Task: estimate the HSE06 hybrid DFT result for monoclinic Zn₂InAsO₆ (C2/c).
Answer: computed min. direct gap 3.35 eV and computed band gap with SOC 3.23 eV

Q: What does HSE06 hybrid DFT give for monoclinic Tl₂Ag₂PdO₆ (C2/m)?
A: The computed min. direct gap is 1.43 eV, the computed band gap with SOC is 1.35 eV and the computed smallest direct gap including spin–orbit coupling (SOC) is 1.42 eV.

Q: What does HSE06 hybrid DFT give for monoclinic C₁₁H₁₆O₂ (P2₁)?
A: The computed min. direct gap is 4.85 eV and the computed band gap with SOC is 4.81 eV.

Q: What does HSE06 hybrid DFT give for monoclinic LaCuMgSe₃ (P2₁/m)?
A: The computed min. direct gap is 1.58 eV and the computed band gap with SOC is 1.52 eV.

Q: What does GW (G₀W₀@r²SCAN) give for InGa3N4 (P-43m)?
A: The computed min. direct gap is 2.29 eV, the quasiparticle renormalization factor Z at the VBM is 0.77, the quasiparticle renormalization factor Z at the CBM is 0.81, the computed band gap with SOC is 2.29 eV and the computed smallest direct gap including spin–orbit coupling (SOC) is 2.29 eV.
As measured, InGa3N4 (alloy, P63mc) has a band gap of 2.55 eV (film, 105 nm, 295 K, optical transmission).

Task: estimate the HSE06 hybrid DFT result for monoclinic Zn₂VO₄ (C2/m).
Answer: computed min. direct gap 2.92 eV

Task: estimate the HSE06 hybrid DFT result for OsOCl3 (P42/mnm).
Answer: computed min. direct gap 1.35 eV

Q: What does HSE06 hybrid DFT give for orthorhombic Ag₅PSe₄Cl₂ (Amm2)?
A: The computed min. direct gap is 2.10 eV and the computed band gap with SOC is 1.82 eV.